Simulation summary

With MACE-MPA-0 (machine-learned potential), we obtain for trigonal Co3PdCu2 (P3m1, trigonal) (remark: without LO-TO splitting) a highest optical phonon frequency at Γ of 250 cm-1.
With PET-OMat-S (machine-learned potential), we obtain for tetragonal ordered In0.75Al0.25Se (I-42m, tetragonal) (remark: without LO-TO splitting) a highest optical phonon frequency at Γ of 340 cm-1.
With MACE-MPA-0 (machine-learned potential), we obtain for trigonal Mg2CdZn3Te6 (P3m1, trigonal) (remark: without LO-TO splitting) a highest optical phonon frequency at Γ of 264 cm-1.
With DFT (PBE), we obtain for Sr2TiSnO6 (I4/m) (on the lattice of Sr2HfSnO6) (remark: without LO-TO splitting) a highest optical phonon frequency at Γ of 684 cm-1.
With DFT (LDA), we obtain for a nanosheet of VO2 (remark: without LO-TO splitting) a highest optical phonon frequency at Γ of 654 cm-1.
Calculations on orthorhombic HfPtSi (Pnma, orthorhombic) ((001)-plane biaxial strain: +1.5%, cell clamped out of plane) with PET-OMat-S+D3(BJ) (machine-learned potential) (remark: without LO-TO splitting) yield a highest optical phonon frequency at Γ of 376 cm-1.
Calculations on Ti2CoCu (P4/mmm) with PET-OMat-S (machine-learned potential) (remark: without LO-TO splitting) yield a highest optical phonon frequency at Γ of 265 cm-1.
Experiment gives LiBr (Fm-3m) a highest zone-centre phonon of 170 cm⁻¹ (film, far-infrared transmission). Calculations on tetragonal LiBr (I4/mmm, tetragonal) with DFT (LDA) (remark: without LO-TO splitting) yield a highest optical phonon frequency at Γ of 288 cm-1.
With DFT (PBEsol), we obtain for trigonal MgGeZnO3 (P3m1, trigonal) (constrained to the MgCdZnO3 lattice) (remark: without LO-TO splitting) a highest optical phonon frequency at Γ of 601 cm-1.
In experiments on GaP (F-43m), the highest zone-centre phonon is 367 cm⁻¹ (zinc blende, Raman spectroscopy). With PET-OMAD-S (machine-learned potential), we obtain for zincblende GaP (remark: without LO-TO splitting) a highest optical phonon frequency at Γ of 347 cm-1.
With SevenNet-0 (machine-learned potential), we obtain for trigonal ordered Cd0.5Zn0.5S0.5Se0.5 (P3m1, trigonal) (biaxial ε∥ = +1.2%, (0001) plane) (remark: without LO-TO splitting) a highest optical phonon frequency at Γ of 257 cm-1.
Calculations on FeSi-type PtAl with DFT (PBE) (remark: without LO-TO splitting) yield a highest optical phonon frequency at Γ of 328 cm-1.